Simulation summary

BaYMn₂O₆ (space group No. 12) | PBEsol+DMFT at 600 K, paramagnetic | largest single-axis instantaneous local moment from dynamical mean-field theory 3.59 μ_B | largest long-time local moment (z component, paramagnetic DMFT) 3.4 μ_B | DMFT spectral gap in the paramagnetic state 0.0 eV
TlF (space group No. 62) | optB86b-vdW | average volume per atom 21.6 Å^3/atom [experimental value: TlF (Pma2): volume 21.63 Å³/atom (diffraction)]
Na₂PdP (space group No. 160) | GGA-PBEsol | average volume per atom 19.2 Å^3/atom
MnGaIr₂O₅F₃ (space group No. 31) | r²SCAN | B_0 174 GPa
NaCuSnS3 (space group Cmcm) | r2SCAN+rVV10 | B_0 43 GPa
RbAuSe₃ (space group No. 15) | r2SCAN+rVV10 | formation energy from the elements -0.49 eV per atom
TlYS₂ (space group No. 194) | r²SCAN | formation energy from the elements -1.69 eV per atom
HgHCl (space group No. 129) | r2SCAN+D4 | average volume per atom 23.5 Å^3/atom
KAuSe₂ (space group No. 127) | r²SCAN | formation energy from the elements -0.71 eV per atom
Rb₃MnH₅ (space group No. 140) | r²SCAN | largest site-resolved magnetic moment 3.43 μ_B | μ_0M 0.00 T | energy by which FM order is favored over the best competing order -13 meV per magnetic atom
Ca₂CoO₄ (space group No. 14) | r2SCAN+U | magnetic moment per atom 0.00 μB/atom
Ba₂SrSnSe₄ (space group No. 166) | r2SCAN+rVV10 | formation energy from the elements -1.86 eV per atom
CaMn₂O₄ (space group No. 20) | r2SCAN+U+rVV10 | crystal density 4.73 g/cc | ΔE vs. competing phases 29 meV atom⁻¹ [experimental value: CaMn2O4 (marokite, Pbcm): density 4.64 g/cm³ (measured specific gravity)]
RhVO₄ (space group No. 59) | r²SCAN | crystal density 5.91 g/cc | ΔE vs. competing phases 24 meV atom⁻¹ | cohesive energy per atom 5.41 eV per atom
NaPt₆Zn₄In (space group No. 65) | r²SCAN | G-modulus 60 GPa | Young's modulus 160 GPa
PaNTe (space group P4/nmm) | GGA-PBE | average volume per atom 22.9 Å^3/atom
α-MoO3 (space group Pnma) | the RPA on formation and cohesion (on PBEsol's orbitals) | random-phase-approximation (RPA) formation energy -1.85 eV per atom | RPA atomization energy per atom 5.25 eV per atom [experimental value: formation enthalpy -745.6 kJ/mol, or -1.932 eV/atom (MoO3 type, 298 K), cohesive energy 2136 kJ/mol (orthorhombic, atomization energy at 0 K)]
BaThI₆ (space group No. 5) | r²SCAN | formation energy from the elements -1.64 eV per atom
TiMnPd₂Sb₂ (space group No. 122) | GGA-PBE | magnetic moment per atom 0.00 μB/atom
LiTl₄GaO₄ (space group No. 82) | HSE06 | theoretical bandgap 2.21 eV
U2N2Se (space group I4/mmm) | r²SCAN | formation energy from the elements -1.77 eV per atom
Eu₂ScO₃Cl (space group No. 129) | GGA-PBE | crystal density 6.10 g/cc | cohesive energy per atom 5.66 eV per atom
LiIrB (space group Fddd) | GGA-PBE | average volume per atom 12.4 Å^3/atom [experimental value: volume 12.21 Å³/atom (diffraction)]
SrMn2O4 (space group I41/a) | r2SCAN+U+rVV10 | average volume per atom 12.4 Å^3/atom
RaPbBr4 (space group R-3m) | HSE06 | theoretical bandgap 4.56 eV
Rb₂MnTe₂ (space group No. 72) | r2SCAN+rVV10 | crystal density 4.12 g/cc | ΔE vs. competing phases -34 meV atom⁻¹ | cohesive energy per atom 3.11 eV per atom
Ag₅Ge₂Cl₉ (space group No. 2) | HSE06 | theoretical bandgap 2.21 eV
Cr₃O₄(OH)₂ (space group No. 8) | r²SCAN | formation energy from the elements -1.98 eV per atom
Fe3GaS6 (space group P1) | HSE06 | theoretical smallest valence-to-conduction band separation at the same k-point 2.09 eV
Pd₂ZnAl (space group No. 123) | r²SCAN | B_0 163 GPa
CsH₂PO₄ (space group No. 4) | GGA-PBE | magnetic moment per atom 0.00 μB/atom
ThRuI (space group No. 164) | r²SCAN (remark: the magnetic order is undecided) | magnetic moment per atom 0.04 μB/atom